Simulation summary

Compound; Space group; System; lab value; Functional; Volume [Å³ per atom]
α-titanium; P6₃/mmc; uniaxially strained by -0.8% along [1-100]; unstrained Ti (P63/mmc): volume = 17.64 Å³/atom (diffraction); vdW-DF3-opt2; 16.8
YGaO₃; R-3c; -; -; MACE-MPA-0+D3(BJ) (machine-learned potential); 11.2
BaRhSi₂; R-3m; -; -; SOGGA11; 22.3
VW; Pm-3m; -; -; WC; 14.3